DFT results

At the r2SCAN level, L10 NiPd shows a lattice constant a of 2.689 Å, a lattice constant c of 3.568 Å, a density of 10.63 g/cm³ and a mean distance to the nearest neighbour of 2.607 Å.
At the r2SCAN level, ThOsH6 (space group R-3m) (at 2 GPa) shows a change in volume of -1.793 %.
At the MACE-MPA-0 (machine-learned potential) level, palmierite-type Ba3Nb2O8 shows a volume of 18.4 Å³ per atom. As measured, Ba3Nb2O8 (R-3m) has a volume of 17.29 Å³/atom (diffraction).
At the AM05 level, Mg3Ru2Ag (space group P4/mmm, #123) shows a volume of 15.9 Å³ per atom.
According to HSE06, CuPbBi (space group F-43m) has a lowest optical phonon at the zone centre (negative if imaginary) of 46.56 cm⁻¹.
At the r2SCAN level, HgRhNiIn (space group F-43m, #216) shows a formation energy of -0.06 eV per atom.
At the PET-MAD-S 1.6 (machine-learned potential) level, Mg2La2Pd (space group I4/mmm) (+3% biaxial strain in the (001) plane) shows a volume of 27.3 Å³ per atom.
At the HSE06 level, dizirconium carbide (space group P-3m1, #164) (constrained to the Nb2C lattice) shows a lowest optical phonon at the zone centre (negative if imaginary) of 218.7 cm⁻¹.
According to r2SCAN+rVV10, MoTeSe (space group Cm, #8) has a volume of 23.4 Å³ per atom.
At the HSE06 level, SrRuTeO6 (space group P312, #149) (at 10 GPa) shows a calculated band gap of 1.85 eV.
According to BEEF-vdW, La2Ag2SiSn (space group P3m1) has a calculated band gap of 0.00 eV.
According to r2SCAN-L, Hf2TiAg (space group P4/mmm, #123) has a density of states within about 0.2 eV of the Fermi level of 0.919 states/eV per atom and a mean Fermi velocity of 2.484 10⁵ m/s.
According to HISS, NbZnI4 (space group C2/m, #12) has a density of states within about 0.2 eV of the Fermi level of 0.274 states/eV per atom.
According to rVV10, Sn3O4 (space group P21/c) (-1% uniaxial strain along [001]) has a calculated band gap of 2.08 eV. In the lab, Sn3O4 (P21/c) shows a band gap of 2.61 eV (nanostructure, diffuse reflectance).
According to HSE06, SrN3Br (space group P21/m) (remark: doubtful: it includes the strain energy of another functional's geometry) has a formation energy of -0.76 eV per atom.
At the r2SCAN+rVV10 level, Fe2NiRu5 (space group I4/mmm) shows a volume of 12.2 Å³ per atom.